According to DFT-PBEsol, monoclinic CaO<sub>8</sub>Sn<sub>3</sub>Sr [#8] has a computed band gap of 2.5 eV.
According to SG4, CdHgZn2Se4 [P-42m] has a computed band gap of 0.3 eV.
At the hybrid DFT (HSE06) level, cubic CSn<sub>2</sub> [#225] shows a computed band gap of 0.0 eV.
At the DD-r²SCANH level, trigonal Ag<sub>2</sub>BaSe<sub>2</sub> [#164] shows a computed band gap of 1.9 eV.
According to r²SCAN+D3(BJ)-ATM, brownmillerite Ba<sub>2</sub>In<sub>2</sub>O<sub>5</sub> (+2% biaxial strain in the (001) plane) has a computed band gap of 1.3 eV. Experimentally, Ba2In2O5 (Ima2) has an optical gap of 2.94 eV (at an unstated temperature, by diffuse reflectance spectroscopy, on a polycrystal).
According to DFT (r2SCAN), tetragonal AgAlTi<sub>2</sub> [#123] has a computed band gap of 0.0 eV.
According to DFT-PBEsol, Mg2PbHgTe4 [P3m1] has a computed band gap of 0.6 eV.
According to AK13, tetragonal BeCdSe<sub>2</sub> [#122] (on the lattice of MgBeSe2) has a computed band gap of 3.4 eV.
According to MS1, rhombohedral Br<sub>6</sub>Ga<sub>2</sub>Ra [#146] has a computed band gap of 3.6 eV.
According to r²SCAN+D4, rhombohedral BCl<sub>2</sub>O<sub>3</sub>RbZn<sub>2</sub> [#155] has a computed band gap of 4.4 eV. Experiment gives BCl2O3RbZn2 (R32) an optical gap of 6.26 eV (UV absorption).
According to r²SCAN-L, tetragonal P<sub>2</sub>PtSi [#115] (on the lattice of NiSiP2) has a computed band gap of 0.0 eV.
At the DD-PBE0 level, trigonal F<sub>6</sub>LiRu [#149] (+3% biaxial strain in the (11-20) plane) shows a computed band gap of 6.2 eV.
According to SCAN0, Hg2SnGeP4 [I-4] has a computed band gap of 1.4 eV.
At the B3LYP level, tetragonal CoKO<sub>2</sub> [#129] (-2% biaxial strain in the (001) plane) (remark: not the ground state) shows a computed band gap of 2.8 eV.
At the hybrid DFT (HSE06) level, orthorhombic Cd<sub>5</sub>MgS<sub>4</sub>Se<sub>2</sub> [#25] shows a computed band gap of 2.2 eV.
At the DD-RSH-CAM level, orthorhombic Al<sub>2</sub>NP [#26] (at 4 GPa) shows a computed band gap of 1.5 eV.